compound & space group & case & theory & remark & result & measured \\
\hline
iron carbide Fe$_3$C & R$\bar{3}$c & - & PBEsol & - & volume 9.6 Å³ per atom & Fe3C (Pnma): volume = 9.66 Å³/atom (60 K, diffraction) \\
iron cobalt silicide FeCo$_2$Si & P4/mmm & fixed FeCo$_2$Ga cell & OFR2 & - & density of states within about 0.2 eV of the Fermi level 0.461 states/eV per atom; mean Fermi velocity 3.783 10⁵ m/s; spin polarisation near the Fermi level -15.36 %; largest spin moment on one atom 2.828 μB & unstrained FeCo2Si (L2_1 full Heusler, Fm-3m): ordered moment = 2.6 μB (for Fe, 300 K, XMCD at L2) \\
YCuSnS3 & P21/m & +3% biaxial strain in the (001) plane, other dimensions held & HSE06 & - & mean distance to the nearest neighbour 2.475 Å; shortest distance from Sn to its first shell of neighbours 2.676 Å; longest distance from Sn to its first shell of neighbours 2.687 Å & - \\
Y3Zn2Ga & P-3m1 & - & HSEsol & - & density of states within about 0.2 eV of the Fermi level 0.595 states/eV per atom & - \\
vanadium hafnium tantalum sulfide VHfTaS$_6$ & R3 & fixed VHfTaSe$_6$ cell & rev-vdW-DF2 & - & magnetic moment 0.22 μB per atom & - \\
NaGaCl3Br & Cm & -3.6% uniaxial strain along [010], other dimensions held & PBE0 & - & calculated band gap 6.05 eV & - \\
ordered Cs$_{0.5}$Rb$_{0.5}$Br$_{0.5}$I$_{0.5}$ & P4/mmm & -1% uniaxial deformation along [100] & PET-OMAD-S (machine-learned potential) & - & volume 48.4 Å³ per atom & - \\
Ti2Rh2MgZn & C2/m & - & SCAN+rVV10 & - & density of states within about 0.2 eV of the Fermi level 0.642 states/eV per atom & - \\
zinc mercury telluride Zn$_2$HgTe$_3$ & P1 & +1.2% uniaxial deformation along [001] & PBEsol & - & calculated band gap 0.17 eV & - \\
silver bismuth oxide AgBi$_3$O$_6$ & P2/m & - & mBJ & doubtful & hole mass (harmonic mean over directions) 2.834 m_e & - \\
zirconium platinum nickel silicide Zr$_2$PtNiSi$_4$ & Cmc2$_1$ & +0.75% biaxial strain parallel to (001) & r²SCAN & - & volume 15.9 Å³ per atom & - \\
β-PbO & Pbcm & - & HSE06+D3 & - & longest distance from Pb to its first shell of neighbours 2.462 Å & - \\